{"formula": "B2 MnRh", "observed": "volume = 14.10 Å³/atom (diffraction)", "xc": "PET-OMat-S (machine-learned potential)", "volume [A^3/atom]": 13.9}
{"formula": "cadmium zinc telluride CdZn3Te4", "sg": "P3m1", "case": "+1% uniaxial strain along [0001]", "xc": "Stillinger-Weber (force field)", "volume [A^3/atom]": 29.8}
{"formula": "gamma-TiH", "sg": "P42/mmc", "case": "+3% biaxial strain in the (001) plane", "xc": "DFT (PBE)", "volume [A^3/atom]": 10.3}
{"formula": "potassium iron selenide KFeSe2", "sg": "C2/c", "xc": "SevenNet-0 (machine-learned potential)", "volume [A^3/atom]": 28.5}
{"formula": "rocksalt NaI", "observed": "volume = 33.90 Å³/atom (diffraction)", "xc": "r2SCAN+D4", "volume [A^3/atom]": 32.9}
{"formula": "tantalum niobium vanadium oxide TaNb2VO10", "sg": "Pm", "case": "at 4.5 GPa", "xc": "PET-OMAD-S (machine-learned potential)", "volume [A^3/atom]": 12.2}
{"formula": "cubic perovskite RbMgF3", "sg": "Pm-3m", "xc": "r2SCAN meta-GGA", "volume [A^3/atom]": 13.4}
{"formula": "NbAg intermetallic", "sg": "Cmme", "xc": "DFT (PBEsol)", "volume [A^3/atom]": 17.0}
{"formula": "indium chromium oxide In2CrO6", "sg": "P-31m", "case": "-3% uniaxial strain along [0001]", "xc": "DFT (PBEsol)", "volume [A^3/atom]": 11.0}
{"formula": "W4S5Te3", "sg": "Pm", "case": "at 3 GPa", "xc": "SevenNet-0+D3(BJ) (machine-learned potential)", "volume [A^3/atom]": 19.0}
{"formula": "barium lead titanium oxide Ba4PbTi5O15", "sg": "P4/mmm", "xc": "DFT (PBE)", "volume [A^3/atom]": 12.9}
{"formula": "Mo2Se3Te", "sg": "P3m1", "case": "+0.5% biaxial strain in the (0001) plane", "xc": "PBE+D3(BJ)", "volume [A^3/atom]": 20.9}
{"formula": "kochkarite (PbBi4Te7)", "case": "+0.75% biaxial strain in the (0001) plane", "xc": "PET-OMAD-S+D3(BJ) (machine-learned potential)", "volume [A^3/atom]": 31.7}
{"formula": "SiGe", "sg": "Cm", "xc": "PET-OMat-S (machine-learned potential)", "volume [A^3/atom]": 22.0}
{"formula": "magnesium zinc oxide MgZn7O8", "sg": "Pm", "case": "+1.6% uniaxial strain along [010]", "xc": "rigid-ion Morse (force field)", "volume [A^3/atom]": 11.7}
{"formula": "Ru3Pd2Ge2Si3", "sg": "Cmmm", "xc": "DFT (PBEsol)", "volume [A^3/atom]": 13.4}
{"formula": "YOs3Pb2 intermetallic", "sg": "P6/mmm", "case": "at 3 GPa", "xc": "DFT (PBEsol)", "volume [A^3/atom]": 19.7}
{"formula": "Ti5CN4", "sg": "R-3m", "xc": "GFN1-xTB (tight binding)", "volume [A^3/atom]": 9.3}
{"formula": "Li3Au intermetallic", "sg": "Fm-3m", "observed": "volume = 15.64 Å³/atom (diffraction)", "xc": "vdW-DF2", "volume [A^3/atom]": 15.9}
{"formula": "NiSi2", "sg": "Fm-3m", "observed": "volume = 13.17 Å³/atom (diffraction)", "xc": "DFT (PBE)", "volume [A^3/atom]": 13.4}
{"formula": "NaBaHfBiO6", "sg": "I-4m2", "xc": "SevenNet-0 (machine-learned potential)", "volume [A^3/atom]": 14.8}
{"formula": "Cd2ZnSeTe2", "sg": "Imm2", "case": "+3% biaxial strain in the (100) plane", "xc": "Stillinger-Weber (force field)", "volume [A^3/atom]": 30.8}
{"formula": "potassium telluride K2Te", "sg": "Pnma", "observed": "K2Te (Fm-3m): volume = 45.15 Å³/atom (diffraction)", "xc": "MACE-MPA-0 (machine-learned potential)", "volume [A^3/atom]": 41.2}
{"formula": "IrCu7 intermetallic", "sg": "P4/mmm", "case": "-0.75% uniaxial strain along [110]", "xc": "DFT (PBEsol)", "volume [A^3/atom]": 11.8}
{"formula": "CrTiCN", "sg": "R3m", "case": "-2% biaxial strain in the (0001) plane", "xc": "PET-OMat-S (machine-learned potential)", "remark": "not the ground state", "volume [A^3/atom]": 9.1}
{"formula": "ZrNbN2", "sg": "P4/mmm", "case": "-1.5% biaxial strain in the (001) plane", "xc": "DFT (PBEsol)", "volume [A^3/atom]": 10.8}
{"formula": "Mg4As2S", "sg": "P4/mmm", "xc": "optB88-vdW", "volume [A^3/atom]": 22.5}
{"formula": "BN", "sg": "P-6m2", "case": "+3% uniaxial strain along [11-20]", "observed": "unstrained BN (F-43m): volume = 5.91 Å³/atom (diffraction)", "xc": "DFT-LDA", "volume [A^3/atom]": 8.7}
{"formula": "gallium oxide Ga2O3", "sg": "P3_121", "observed": "Ga2O3 (C2/m): volume = 10.44 Å³/atom (273 K, diffraction)", "xc": "DFT (PBE)", "volume [A^3/atom]": 14.0}
{"formula": "Zr2GeSiSe8", "sg": "Pmmm", "xc": "DFT (PBEsol)", "volume [A^3/atom]": 24.2}
{"formula": "CuPt-ordered GaAlAs2", "sg": "R3m", "xc": "r2SCAN meta-GGA", "volume [A^3/atom]": 23.4}
{"formula": "tungsten nitride W2N", "sg": "R-3m", "xc": "r2SCAN meta-GGA", "volume [A^3/atom]": 12.1}